{"formula": "Hf4Pd4TlInSb2", "sg": "I-4", "xc": "HSE06", "theoretical smallest direct gap [eV]": 0.537}
{"formula": "parawollastonite-type cadmium metasilicate", "case": "-2% uniaxial strain along [010]", "xc": "HSEsol", "theoretical smallest direct gap [eV]": 4.331, "experiment": "unstrained CdSiO3 (P21/c): band gap 5.1 eV (powder, 10 K, synchrotron UV-VUV luminescence excitation edge)"}
{"formula": "CsSnSb", "sg": "P63mc", "xc": "r2SCAN0", "theoretical smallest direct gap [eV]": 1.240}
{"formula": "AsNi2GaO6", "sg": "R3", "xc": "CAM-B3LYP", "theoretical smallest direct gap [eV]": 6.283, "largest spin moment on one atom [μB]": 1.702}
{"formula": "Al2PSb", "sg": "I-42d", "xc": "M06-2X", "theoretical smallest direct gap [eV]": 3.693}
{"formula": "CdAl4Sb4S", "sg": "R3m", "xc": "LDA", "theoretical smallest direct gap [eV]": 0.576}
{"formula": "La2SnBr2", "sg": "P-3m1", "xc": "HSE12s", "theoretical smallest direct gap [eV]": 0.646}
{"formula": "Ba3MoO6", "sg": "C2/m", "xc": "HSE06", "theoretical smallest direct gap [eV]": 3.786, "hole mass (harmonic mean over directions) [m_e]": 1.750}
{"formula": "C26H8Br2F14N2O4", "sg": "P-1", "xc": "rVV10", "theoretical smallest direct gap [eV]": 1.738}
{"formula": "In5AlP5Sb", "sg": "Pmm2", "case": "+2% uniaxial strain along [100]", "xc": "HSE06", "theoretical smallest direct gap [eV]": 0.871}
{"formula": "Ga4Al3P6As", "sg": "R3m", "case": "-0.5% biaxial strain in the (10-10) plane", "xc": "HSE06", "theoretical smallest direct gap [eV]": 2.479}
{"formula": "PbBF5", "sg": "Pmn21", "xc": "rSCAN", "theoretical smallest direct gap [eV]": 6.078}
{"formula": "Ag2CdZn3Ga2S8", "sg": "P1", "xc": "HSEsol", "theoretical smallest direct gap [eV]": 2.549}
{"formula": "MgHg5SeTe5", "sg": "P3m1", "xc": "HSE06", "theoretical smallest direct gap [eV]": 0.195}
{"formula": "A-type yttria", "sg": "P-3m1", "case": "-2.4% uniaxial strain along [1-100]", "xc": "PBEsol", "theoretical smallest direct gap [eV]": 4.501, "experiment": "unstrained Y2O3 (Ia-3): band gap 5.6 eV (approximate value)"}
{"formula": "cubic silicon nitride", "case": "-0.8% uniaxial strain along [110]", "xc": "LAK", "theoretical smallest direct gap [eV]": 4.412, "experiment": "unstrained Si3N4 (cubic spinel, Fd-3m): band gap 4.8 eV (powder, soft X-ray absorption and emission spectroscopy)"}